Simulation summary

ZrSiAs (P4/nmm) | PBE | volume: 18.2 Å³ per atom
SrSnN2 (I-4m2) | r²SCAN | volume: 15.5 Å³ per atom
CrNiRh (Pmma) | r²SCAN | density: 9.45 g/cm³ | energy above competing phases: 38 meV/atom | cohesive energy: 4.59 eV/atom | states at Fermi level: 1.03 per eV per atom
rubidium hydrosulfide (P21/m) | r²SCAN | volume: 26.6 Å³ per atom
PbBiCuFe2Se6 (Cm) | r²SCAN | volume: 24.9 Å³ per atom
CoScO3 (Pnma) | PBE | magnetic moment: 0.00 μB per atom
BaLa3O4N (Cmc21) | PBE | volume: 18.9 Å³ per atom
LiBF4 (Pmn21) | PBE0 | calculated least direct gap: 12.09 eV | density: 2.54 g/cm³ | energy above competing phases: 33 meV/atom; vs measured: LiBF4 (orthorhombic): density = 1.967 g/cm³
NaCaBr3 (R-3) | DD-RSH-CAM with spin-orbit coupling | calculated band gap: 7.57 eV
SrZn2N2 (I41/amd) | r2SCANh | calculated least direct gap: 2.71 eV | density: 5.05 g/cm³; vs measured: SrZn2N2 (P-3m1): band gap = 1.6 eV (powder)
ClOF (Cc) | HSE06 | calculated band gap: 3.31 eV
Na4CdP2 (R-3m) | HSE06 | calculated least direct gap: 1.58 eV